Mg2NbN3 (I4/m)
functional: r²SCAN
volume: 15.8 Å^3/atom

Ta₃Fe₂Si (C2/m, monoclinic)
functional: r²SCAN
volume: 14.5 Å^3/atom

Mg₂MoSe₃ (P1̄, triclinic)
functional: r2SCAN+rVV10
volume: 20.3 Å^3/atom

CaScCF (P4₂/mmc, tetragonal)
functional: r²SCAN
volume: 15.2 Å^3/atom

BaLa₂Ga₂As₄ (P1̄, triclinic)
functional: r²SCAN
volume: 28.0 Å^3/atom

AgGa (Pm3̄m, cubic), non-spin-polarized
functional: r2SCAN+rVV10
volume: 17.0 Å^3/atom
measured: AgGa (Pm-3m): volume = 15.94 Å³/atom (diffraction)

PNO₅ (P2₁, monoclinic)
functional: r2SCAN+rVV10
volume: 12.1 Å^3/atom

CaZn₃S₄ (P6₃/mmc, hexagonal)
functional: r²SCAN
volume: 17.8 Å^3/atom

Li2Mg2Rh2B (I4/mmm)
functional: r²SCAN
volume: 16.8 Å^3/atom

NiAl₃Ge₃ (P3̄m1, trigonal)
functional: r²SCAN
volume: 18.5 Å^3/atom

Cr3Mn2 (P-421m)
functional: r2SCAN+rVV10
volume: 14.0 Å^3/atom

GeS4 (P21/c)
functional: r2SCAN+rVV10
volume: 26.0 Å^3/atom

Cu₂AgIn₃ (Cm, monoclinic)
functional: r²SCAN
volume: 19.1 Å^3/atom

Ti₃Ni₈Zn₅ (Pm3̄m, cubic)
functional: GGA-PBEsol
volume: 12.0 Å^3/atom

LiAg₂VO₄ (C222₁, orthorhombic)
functional: r²SCAN
volume: 13.6 Å^3/atom

La₃Nb₂Ge₂ (Pmmm, orthorhombic)
functional: r²SCAN
volume: 30.0 Å^3/atom